Simulation summary

Calculations on KAlTe2 (space group I4/mcm) with ensemble Monte Carlo (on r²SCAN's valleys corrected by HSE06) yield a relative decrease in electron velocity between the peak-velocity field and twice that field of 22 %, a maximum of the electron velocity–field curve of 0.97 10⁷ cm/s, an E-field to attain 90% of max. electron velocity of 62 kV/cm, a longitudinal electron mobility (∥ E, Monte Carlo) of 180 cm² V⁻¹ s⁻¹, a field E_p at the maximum of the electron velocity-field characteristic of 86 kV/cm and an average energy per electron in an electric field of 100 kV/cm of 0.238 eV.
With HSE06 hybrid DFT, we obtain for In₄Bi₂Se₉ (space group P-3c1) a computed direct band gap of 1.62 eV, a density ρ of 6.41 g/cm^3 and a ΔE vs. competing phases of 84 meV atom⁻¹.
Calculations on Ga₂Sc₂La₂O (space group I4/mmm) with r2SCAN meta-GGA yield a density ρ of 5.51 g/cm^3, a ΔE vs. competing phases of -80 meV atom⁻¹, a cohesive energy E_c of 4.93 eV per atom and a N(E_F) of 0.33 per eV per atom.
With r²SCAN+DMFT at 600 K with a fixed double counting, we obtain for trimanganese silicide (space group I4/mmm) (double counting: fixed, bands: r2scan, kelvin: 600, wavelength: 5000) a band gap in the paramagnetic state (DMFT optics) of 0.0 eV, a reflectivity at 5000 nm (DMFT) of 84 %, a DMFT absorption coefficient at 5000 nm of 29.0 per μm, a DMFT optical spectral weight below 0.5 eV relative to band theory of 56 %, a solar-weighted absorptance of a smooth, flat surface from dynamical mean-field theory of 35 % and a daylight transmittance of a 10 nm film of the metal from dynamical mean-field theory of 19 %. In experiments on Mn3Si (Fm-3m), the band gap is 0 eV (a metal, no gap).
Calculations on SnC (space group Fm-3m) with r²SCAN+rVV10 yield a formation enthalpy of 1.2 eV per atom.
Calculations on PtBa₂ (space group R-3m) with the Boltzmann equation for a metal (r²SCAN, scaled by Ziman's formula, with PBEsol's spin-orbit correction) yield a ρ_ph(77 K) from Ziman's formula (r2SCAN, with any SOC correction) of 6.04 μΩ·cm.
Calculations on BiNiIO6 (space group P312) (temperature: 300) with r²SCAN+U (remark: without scattering by spins) yield a lattice thermal conductivity along the most conductive direction at room temperature (BTE, r2SCAN+U) of 5.13 W m-1 K-1, a r2SCAN+U BTE mean phonon thermal conductivity at room temperature neglecting phonon-isotope scattering of 5.05 W m-1 K-1, a r2SCAN+U phonon thermal conductivity in the a direction at room temperature from Boltzmann transport theory of 5.13 W m-1 K-1, a r2SCAN+U phonon thermal conductivity in the b direction at room temperature from the Boltzmann transport equation of 5.13 W m-1 K-1 and a c-axis lattice thermal conductivity at room temperature from the Boltzmann transport equation with r2SCAN+U of 4.83 W m-1 K-1.
With r2SCAN meta-GGA, we obtain for CsNa2Be6(BO3)5 (space group C2) a r2SCAN-BTE κ_l ∥ a at room temperature of 1.45 W m-1 K-1, a b-axis lattice thermal conductivity at room temperature from the Boltzmann transport equation with r2SCAN of 1.79 W m-1 K-1, a lattice contribution to the c-axis thermal conductivity at room temperature from Boltzmann transport theory at the r2SCAN level of 1.65 W m-1 K-1, a MFP below which phonons contribute 50% of κ_lat at room temperature (r²SCAN, BTE) of 1.8 nm, a r2SCAN-BTE orientationally averaged lattice thermal conductivity at room temperature in the isotopically pure limit of 1.69 W m-1 K-1 and a relative weight of four-phonon processes in the scattering of heat-conducting phonons at room temperature (r2SCAN Boltzmann transport) of 19.8 %.
Calculations on Fe5Ga3 (space group Cmmm) with revTPSS yield a density ρ of 8.47 g/cm^3 and a N(E_F) of 0.72 per eV per atom.
With Boltzmann equation in r²SCAN, we obtain for Al₂SiTe (space group I-42d) a r2SCAN BTE coherent share of κ_lat at room temperature of 1.00 %, a ratio of κ_L in the most conductive direction to that in the least conductive at room temperature (Boltzmann transport, r²SCAN) of 1.10, a lattice thermal conductivity along the least conductive direction at room temperature (BTE, r2SCAN) of 14.77 W m-1 K-1, a mean fractional phonon linewidth ⟨Γ/ω⟩ at room temperature from r²SCAN of 0.7 % and a r2SCAN direction-averaged lattice thermal conductivity κ_L at room temperature of 15.78 W m-1 K-1.
With r2SCAN meta-GGA, we obtain for cubic Laves phase Co₂Zr a bulk modulus of 165 GPa. As measured, it has a bulk modulus of 153 GPa.
Calculations on pyrite cobalt disulphide(210) with r2SCAN meta-GGA yield a γ_surf of 0.9 J/m^2.
Calculations on spinel CrLiGeO₄ (space group Imma) (temperature: 300) with Boltzmann equation in PET-OMat, on a structure that the potential relaxed and DFT didn't yield a MLIP-predicted mean relative line width of the phonon modes at room temperature from the Peierls-Boltzmann equation of 1.00 %, a fractional contribution of the wave-like channel to κ_ph at room temperature from the BTE using a machine-learning potential (MLP) of 2.00 %, a four-phonon scattering fraction for heat-carrying phonons at room temperature (BTE, MLIP) of 2.0 % and a thermal-conductivity-weighted median phonon mean free path at room temperature from the BTE with a machine-learning interatomic potential of 86.3 nm.
With Boltzmann equation in r²SCAN+rVV10, we obtain for HgLi₂SiTe₄ (space group I-42m) a r2SCAN BTE coherent share of κ_lat at room temperature of 5.95 %, a ratio of κ_L in the most conductive direction to that in the least conductive at room temperature (Boltzmann transport, r²SCAN) of 1.48, a lattice thermal conductivity along the least conductive direction at room temperature (BTE, r2SCAN) of 1.08 W m-1 K-1, a mean phonon Γ/ω at room temperature (r2SCAN BTE) of 3.05 % and a κ_l,avg (300 K, phonon BTE, r2SCAN) of 1.43 W m-1 K-1.
With r2SCAN meta-GGA, we obtain for SnRhFe₄ (space group P4/mmm) a magnetic moment of 0.0 μB/atom.
Calculations on NaInSe2 (space group R-3m) with r2SCAN meta-GGA yield a magnetic moment of 0.0 μB/atom.
With r2SCAN meta-GGA, we obtain for ordered InAs₀.₂₅P₀.₇₅(010) (space group Amm2) a γ_surf of 0.7 J/m^2.
Calculations on MoYO₃ (space group Pnma) with r²SCAN+U+rVV10 yield a density ρ of 6.31 g/cm^3 and a ΔE vs. competing phases of -34 meV atom⁻¹.
Calculations on Tb₃Ca₂Te₆ (space group C2/m) with r2SCAN meta-GGA yield a minimum over directions of the r2SCAN phonon-limited resistivity ρ at room temperature of 35.94 μΩ·cm.
With HSE06 hybrid DFT, we obtain for Sc₂SiSe (space group Cmcm) a computed band gap of 0.0 eV.
With linear response in r²SCAN, we obtain for Y2MgPd2 (space group P4/mbm) an electron-phonon mass enhancement parameter λ at the r2SCAN level, after any spin-orbit coupling correction of 0.47.
With TASK, we obtain for CdY₂S₄ thiospinel a computed energy difference ΔE_g between the smallest direct and fundamental band gaps in TASK of 0.00 eV.
With r2SCAN meta-GGA, we obtain for Sc5MgZn6 (space group Immm) a shear modulus μ of 47 GPa and a modulus of elasticity in tension of 118 GPa.
With Boltzmann transport at a constant relaxation time (r²SCAN's bands fitted to HSE06's, with spin-orbit coupling), we obtain for In6Se7 (space group P21/m) (temperature: 600, bands: hse06, doping: 19) a thermoelectric power from the band structure alone for 10¹⁹ holes/cm³ at 600 K of 265 μV/K, a m*_cond (10¹⁹ holes/cm³, 600 K) of 0.46 mₑ, a N_v*K* (p-type, 10¹⁹ cm⁻³, 600 K) of 0.9, a power factor S²σ at optimal hole doping at 600 K for a relaxation time of 10 fs of 6.7 μW/(cm K²), a best-axis power factor S²σ at optimal hole doping at 600 K for a relaxation time of 10 fs of 10.8 μW/(cm K²) and a p-type PF_best/PF_worst at 600 K and the optimal doping for the best axis of 18.1.